First-principles data

According to r2SCAN+rVV10, the (110) surface of CF4 (I-43m) has a surface energy of 0.1 J/m².

According to HSE, orthorhombic Ca2Si has a computed band gap of 0.7 eV. Measurements on it find a band gap of 0.9 eV (298 K, from conductivity slope or optical absorption edge, not stated which).

According to r2SCAN+U, Mg12HfV4O18 (P2/m) has a bulk modulus of 162 GPa.

At the G₀W₀@r2SCAN level, ReSi2 (I4/mmm) shows a lifetime of electrons at 2 eV by G0W0 of 6.6 fs, an inelastic mean free path of electrons at 2 eV by G0W0 of 4.3 nm, an inelastic mean free path of electrons at 5 eV by G0W0 of 2.4 nm, a lifetime of holes at 2 eV by G0W0 of 14.6 fs and an inelastic mean free path of holes at 2 eV by G0W0 of 7.0 nm.

According to HSE, Sr3Ta2O8 (C2/c) has a magnetic moment of 0.0 μB per atom.

At the r²SCAN level, Tm2Re3Os (P63/mmc) shows a phonon-limited resistivity at 300 K along the best direction in r2SCAN of 51.87 μΩ cm.

According to G₀W₀@r2SCAN (with r2SCAN's spin-orbit coupling added), calcite LuBO3 (R-3c) has a computed least direct gap by G0W0 with spin-orbit coupling of 8.25 eV and a computed excess of the least direct gap over the band gap by G0W0 with spin-orbit coupling of 0.32 eV.

According to r²SCAN, MgSc6SiO12 (R-3) (temperature: 300) has a lattice thermal conductivity along c at 300 K by the Boltzmann equation in r2SCAN of 16.93 W/(m K).

According to rev-vdW-DF2, NSOF7 (P1) has a volume of 15 Å³ per atom.

At the r2SCAN+rVV10 level, Ba2ZrTe2Se2 (I4/mmm) shows a volume of 34 Å³ per atom.

At the r²SCAN level, Cs2LuGaO4 (P1) shows a density of 5.46 g/cm³, an energy above competing phases of 34 meV/atom and a cohesive energy of 4.90 eV/atom.

At the r2SCAN+U level, Lu4GeMo3O14 (R3) shows a computed band gap of 1.7 eV.

At the r²SCAN level, MgAl2O4 (P4122) shows a volume of 9 Å³ per atom. In the lab, MgAl2O4 (Fd-3m) shows a volume of 9.45 Å³/atom (diffraction).

At the Boltzmann equation in PET-MAD, on a structure that the potential relaxed and DFT didn't level, CuZnF4 (C2/m) (temperature: 300) shows a mean lattice thermal conductivity at 300 K by the Boltzmann equation in a learned potential of 5.65 W/(m K), a lattice thermal conductivity in its best direction at 300 K by the Boltzmann equation in a learned potential of 7.19 W/(m K), a lattice thermal conductivity in its worst direction at 300 K by the Boltzmann equation in a learned potential of 3.76 W/(m K), a ratio of the best direction's lattice thermal conductivity to the worst's at 300 K by the Boltzmann equation in a learned potential of 1.91, a mean lattice thermal conductivity with one isotope of each element at 300 K by the Boltzmann equation in a learned potential of 5.68 W/(m K) and a mean width of the phonons, as a share of their frequency, at 300 K by the Boltzmann equation in a learned potential of 3.68 %.

According to HSE, RaBeSiS4 (I222) has a computed band gap of 4.4 eV.

According to HSE, Ga4SbSi3P3N12 (P-43n) has a computed least direct gap of 5.26 eV.

According to r2SCAN+U, TaW3O12(NO2) (R-3m) has a volume of 15 Å³ per atom.

At the GGA-PBEsol level, In3SeS3 (R3m) (wavelength: 555, thickness: 200) shows a yellowness b* of -9, a chroma C* of 9, a share of sunlight that a flat surface absorbs of 62 %, a transmittance of daylight through a film 200 nm thick of 5 %, a width of the hyperbolic range of photon energy of 0.82 eV and a contrast of the reflectance between polarisations at 555 nm of 1 points.

According to r²SCAN, monoclinic Cr3Te4 has a magnetic moment of 1.4 μB per atom. As measured, it has a saturation moment per atom of 0.986 μB (monoclinic).

At the the Boltzmann equation for a metal (r2SCAN, scaled by Ziman's formula, with PBEsol's spin-orbit correction) level, Sc4AsTe3 (Cmmm) shows a phonon-limited resistivity at 77 K by Ziman's formula in r2SCAN, with any correction for spin-orbit coupling of 7.44 μΩ cm.

At the r2SCAN+rVV10 level, ZnGeSe3 (I-42d) shows a density of 5.13 g/cm³, an energy above competing phases of 20 meV/atom and a cohesive energy of 3.26 eV/atom.

According to HSE, Ba2WO5 (Pnma) has a computed least direct gap of 4.42 eV, a density of 7.28 g/cm³ and an energy above competing phases of -21 meV/atom. In experiments on Ba2WO5 (Pnma), the band gap is 3.9 eV (powder, UV-vis diffuse reflectance).

According to r2SCAN+U, AlVO3 (R3c) (remark: the crystal is unstable) has an energy given off in reacting with ice of 0.72 eV per molecule.

At the r²SCAN level, the (0001) surface of Mg2AgB2 (R-3m) shows a surface energy of 1.0 J/m².

At the r²SCAN level, KTi2SbO6 (P-3) shows a density of 3.85 g/cm³, an energy above competing phases of 40 meV/atom and a cohesive energy of 5.63 eV/atom.

According to r2SCAN+rVV10, Li6Cd5SnSb4 (P1) has a volume of 23 Å³ per atom.

At the r²SCAN level, CsRbBi2 (P21/c) shows a magnetic moment of 0.0 μB per atom.

At the r²SCAN level, Sn2Ge3PI (Fdd2) shows a shear modulus of 27 GPa and a Young's modulus of 69 GPa.

According to DD-r2SCANH with spin-orbit coupling, Rb2PbO3 (Cmc21) has an excess of the least direct gap over the band gap by DD-r2SCANH of 0.01 eV.

At the r²SCAN level, W2OsN (P-6m2) shows a density of 18.88 g/cm³, an energy above competing phases of 185 meV/atom, a cohesive energy of 7.32 eV/atom and a states at Fermi level of 0.41 per eV per atom.

At the strained cells' levels (r2SCAN, without spin-orbit coupling) level, CdSb2 (Pna21) (temperature: 900, bands: hse06, carriers: electrons, doping: 19) shows an electrons' deformation potential of 1.5 eV.

At the r²SCAN level, Y5Pt2In4 (Pbam) shows a formation energy of -0.9 eV per atom.